Calculated properties

Crystal  Space group  Case  Functional  Remark  Result  observed
NbMoN2  P-6m2  -  DFT-PBEsol  -  minimum optical phonon frequency ω_min at the Γ point (imaginary modes negative) 185.5 cm^-1  -
tetragonal NiPtAg2Cu4  P4/mmm, No. 123  biaxially strained by -1.2% in the (001) plane  DFT-PBEsol  -  (001) out-of-plane strain 1.916 %  -
rhombohedral MgSnAs2  R3m, No. 160  -  DFT-PBEsol  -  enthalpy of formation -0.22 eV atom⁻¹  -
rhombohedral RuIrSi4  R-3m, No. 166  -  DFT-PBEsol  -  theoretical density 7.507 g/cc; avg. NN distance r_NN 2.452 Å; lattice parameter a 3.825 Å; c 21.24 Å; average distance from the Ir site to its 8 nearest neighbors 2.467 Å  -
HfMo2Si2  I4/mmm  -  PET-OMat-S (machine-learned potential)  -  single-crystal elastic constant C11 153.3 GPa; single-crystal elastic constant C12 237.6 GPa; single-crystal elastic constant C13 147.8 GPa; single-crystal elastic constant C33 324.6 GPa; single-crystal elastic constant C44 46.43 GPa  -
rhombohedral LaScCO  R3m, No. 160  -  MACE-MPA-0 (machine-learned potential)  -  cell volume per atom 15.3 Å³/atom  -
rock-salt TiN  -  -  DFT-r2SCAN  -  single-crystal elastic constant C44 177.2 GPa; ν_VRH 0.224; longitudinal sound velocity v_l (polycrystalline) 10.20 km s⁻¹; transverse sound velocity v_t of the polycrystalline aggregate 6.078 km s⁻¹; θ_D^el 944.9 K  C44 = 163 GPa (cubic), Poisson's ratio = 0.22, longitudinal speed of sound = 9.4 km/s (Brillouin scattering), transverse speed of sound = 5.72 km/s (Brillouin scattering), Debye temperature = 636 K (B1, calorimetric, computed per mole of metal atoms, not per mole of all atoms, low-temperature specific heat)
hexagonal WRh  P-6m2, No. 187  -  DFT-PBEsol  -  minimum optical phonon frequency ω_min at the Γ point (imaginary modes negative) 143.5 cm^-1  -
orthorhombic CoNiRu  Imm2, No. 44  -  DFT-PBEsol  -  cell volume per atom 11.2 Å³/atom  -
hexagonal MoReS4  P-6m2, No. 187  -  PBE+D3(BJ)  -  theoretical density 6.673 g/cc; avg. NN distance r_NN 2.398 Å; lattice parameter a 3.143 Å; c 11.94 Å; average distance from the Mo site to its 6 nearest neighbors 2.400 Å  -
MgCdSTe  R3m  -0.5% biaxial strain in the (11-20) plane  CHGNet 0.3.0 (machine-learned potential)  -  total energy per atom referenced to zero strain 0.210 meV per atom; mean biaxial stress (tension positive) -0.217 GPa  -
enargite-type Cu3PS4  -  -  DFT-PBEsol  doubtful  orientationally averaged electronic relative permittivity ε_r,∞ 10.24; directionally averaged long-wavelength refractive index 3.200  -
tetragonal ordered Ge0.25Si0.75  P-4m2, No. 115  biaxially strained by +2% in the (100) plane  DFT-r2SCAN  -  cell volume per atom 21.4 Å³/atom  -
rhombohedral InBPSb  R3m, No. 160  -  DFT-PBEsol  -  enthalpy of formation 0.13 eV atom⁻¹  -
Cr2I2ClBr3  -  two-dimensional structure, ε_biax = +0.5% in plane  DFT-r2SCAN  doubtful  EA 5.05 eV  -
trigonal Ti3W3Al2C4  P3m1, No. 156  -  PET-OMat-S (machine-learned potential)  -  minimum optical phonon frequency ω_min at the Γ point (imaginary modes negative) 51.58 cm^-1  -
Mg2GeSiO6  R3  -1.2% biaxial strain in the (0001) plane  rigid-ion Morse (force field)  -  cell volume per atom 9.4 Å³/atom  -
orthorhombic LaSO  Cmce, No. 64  biaxially strained by -1.5% in the (001) plane  vdW-DF2  -  computed electronic band gap 1.75 eV  unstrained LaSO (Cmce): band gap = 2.56 eV (powder, diffuse reflectance)
tetragonal Ge3C  P-4m2, No. 115  biaxially strained by +1.2% in the (110) plane  DFT-PBEsol  -  computed electronic band gap 0.00 eV  -
CoNiGeSi  Pm  -  RPBE  -  enthalpy of formation -0.29 eV atom⁻¹  -
rhombohedral ordered Cs0.5Na0.5Cl  R-3m, No. 166  biaxially strained by -1.5% in the (0001) plane  DFT-PBE  -  static k value 7.2  -
tetragonal CdTe  I4/mmm, No. 139  -  PET-MAD-S 1.6 (machine-learned potential)  -  E − E_rocksalt 0.00 meV per atom  -
hexagonal NbWS4  P-6m2, No. 187  biaxially strained by -0.5% in the (0001) plane  GFN1-xTB (tight binding)  -  minimum optical phonon frequency ω_min at the Γ point (imaginary modes negative) 13.30 cm^-1  -
orthorhombic WO3  Cmcm, No. 63  uniaxial strain ∥ [001]: +1.2%  DFT-PBEsol  -  computed E_g (direct) 1.247 eV  unstrained WO3 (P21/c): smallest direct gap = 3.5 eV (direct optical gap, photoelectrochemical)